Crystal & Symmetry & Case & Theory & Remark & Result & lab value \\
\hline
AsO$_{6}$PbV & P312 & - & DFT (r2SCAN) & doubtful & CBM effective mass 1.39 m_e & - \\
Pt$_{3}$V & Pm$\bar{3}$m & Sr substituting for vanadium, 1-in-8 replacement & DFT (PBEsol) & doubtful & total spin magnetic moment of the cell 7.218 μ_B & - \\
Ti2MnFeRh2Al2 & P-4m2 & neutral Mn-on-Ti antisite, 32-atom cell, from the pure elements & MACE-MPA-0 (machine-learned potential) & - & ΔE$_{f}$ 1.34 eV & - \\
VW2GeSi5 & Fmm2 & (010) surface, 20.4 Å film & DFT (r2SCAN) & - & average nearest-neighbour interatomic distance 2.547 Å; distance between the top and bottom atomic planes of the slab 18.31 Å; minimum nearest-neighbour distance 2.474 Å & - \\
Co$_{4}$Fe$_{3}$Ge$_{2}$ & P$\bar{3}$m1 & (0001) face, t$_{film}$ = 7.4 Å & DFT (r2SCAN) & - & average nearest-neighbour interatomic distance 2.358 Å; distance between the top and bottom atomic planes of the slab 6.242 Å; minimum nearest-neighbour distance 2.341 Å & - \\
MgNiSc & P4/mmm & - & DFT (LDA) & - & density of states within about 0.2 eV of the Fermi energy 0.710 states/eV per atom & - \\
K$_{3}$O$_{9}$ScTa$_{2}$ & P$\bar{3}$m1 & neutral Ta vacancy, pure-element reservoirs, 30-atom supercell & DFT (PBEsol) & - & ΔE$_{f}$ 17.40 eV & - \\
Al2B4As3PSb2 & Cm & - & DFT (r2SCAN) & - & longitudinal acoustic velocity (polycrystalline average) 6.574 km s⁻¹; transverse wave speed c$_{T}$ in a polycrystalline solid 4.029 km s⁻¹; Debye temperature from elastic wave velocities 506.2 K & - \\
AsMgPSn & Cc & (010) face, t$_{film}$ = 4.2 Å & optPBE-vdW & - & IP 5.69 eV & - \\
AsCaClZn & R$\bar{3}$m & atomically thin sheet, number of layers: 2 & DFT (LDA) & - & hole eff. mass (directional harmonic avg.) 0.220 m_e & - \\
Y2RuPt3Ga4 & P-4m2 & neutral Pt-on-Ga antisite (site 1 of 3), 30-atom cell & DFT (r2SCAN) & - & density of states within about 0.4 eV of the Fermi energy 0.449 states/eV per atom & - \\
BaO$_{6}$OsTe & P312 & neutral native O interstitial, pure-element reservoirs, 27-atom supercell & SCAN & doubtful: it includes the strain energy of another functional's geometry & ΔE$_{f}$ 0.52 eV & - \\
Ge$_{2}$Si$_{3}$ & C2/c & (001) face, hydrogen-terminated film, 15.5 Å thick & hybrid DFT (HSE06) & - & theoretical direct band gap 1.880 eV & - \\
USeO5 & P21/m & - & r2SCAN+D3(BJ) & - & mean atomic volume 15.1 Å³/atom & volume 15.22 Å³/atom (diffraction) \\
stannite-type copper zinc tin sulphide & - & Ru substituting for Cu, 1-in-8 replacement & CAM-B3LYP & - & theoretical width of the largest electronic gap close to E$_{F}$ 3.538 eV; theoretical HOMO-LUMO gap 3.538 eV; total spin magnetic moment of the cell 3 μ_B; largest on-site spin moment 2.164 μ_B & - \\
Al$_{8}$Si & I4/mmm & (101) face, t$_{film}$ = 14.4 Å & HSE12 & - & theoretical VBM–CBM gap 0.00 eV & - \\
perovskite GaO$_{3}$Y & Pnma & - & SCAN0 & - & theoretical VBM–CBM gap 6.96 eV & - \\
Al3NiTe4Br4 & P1 & - & SevenNet-l3i5 (machine-learned potential) & doubtful: it includes the strain energy of another functional's geometry & heat of formation -0.61 eV/atom & - \\
CaCl$_{6}$CsMn & C2 & neutral Cu interstitial defect, pure-element reservoirs, 27-atom supercell & AM05 & doubtful: it includes the strain energy of another functional's geometry & ΔE$_{f}$ 0.11 eV & - \\
Sn4S7Te & Pm & neutral S-on-Sn antisite (site 1 of 4), 24-atom cell & rev-vdW-DF2 & - & density of states within about 0.4 eV of the Fermi energy 0.135 states/eV per atom & - \\
AgInMg$_{2}$Se$_{4}$ & Cm & (010) face, t$_{film}$ = 10.6 Å & hybrid DFT (HSE06) & - & IP 5.99 eV & - \\
C$_{4}$Hf$_{5}$N & Immm & (010) face, t$_{film}$ = 9.2 Å & hybrid DFT (HSE06) & - & theoretical VBM–CBM gap 0.00 eV & - \\
La$_{2}$Ni$_{3}$ & Cmce & (110) face, t$_{film}$ = 6.6 Å & DFT (PBEsol) & - & surface formation energy 1.25 J m⁻² & - \\
Au2Zn3 & P-3m1 & Pd substituting for Au, 1 in 18 & DFT (r2SCAN) & - & lattice parameter a 4.317 Å; lattice parameter c 5.292 Å; ⟨d$_{NN}$⟩ (dopant site, 11-fold coordination) 2.700 Å; per-atom volume change ΔV/V$_{0}$ -0.376 % & - \\
C15 Co$_{2}$Ti & Fd$\bar{3}$m & Rh substituting for Ti, 1-in-8 replacement & DFT (r2SCAN) & - & substitution energy E$_{sub}$ 0.31 eV & - \\
GeHfO$_{8}$SiZr & I$\bar{4}$m2 & - & optB88-vdW & - & CBM effective mass 0.79 m_e & - \\
MnNb & Pm$\bar{3}$m & - & DFT (r2SCAN) & - & mean atomic volume 14.2 Å³/atom & - \\
F$_{2}$NiPd & R$\bar{3}$m & (11$\bar{2}$0) face, t$_{film}$ = 8.6 Å & hybrid DFT (HSE06) & - & IP 5.03 eV & - \\
Bi$_{8}$Te$_{3}$ & R$\bar{3}$m & - & rVV10 & - & lattice parameter a 4.578 Å; lattice parameter c 66.78 Å & - \\
Ge$_{8}$S$_{2}$SeSn$_{2}$Te$_{7}$ & Pm & - & DFT (PBEsol) & - & alloy formation enthalpy from the R3m parent compounds SnGe$_{4}$SSe$_{4}$ and SnGe$_{4}$STe$_{4}$ 4.620 meV/atom & - \\
Au$_{2}$La & - & thin film exposing the (110) face, thickness of about 8 Å, with substitution of the outermost Au by Pt & DFT (PBEsol) & - & work function Φ 3.60 eV & - \\
ScCu4P2 & R-3m & (11-20) surface, 7.8 Å film & DFT (r2SCAN) & - & density of states within about 0.2 eV of the Fermi energy 0.202 states/eV per atom & - \\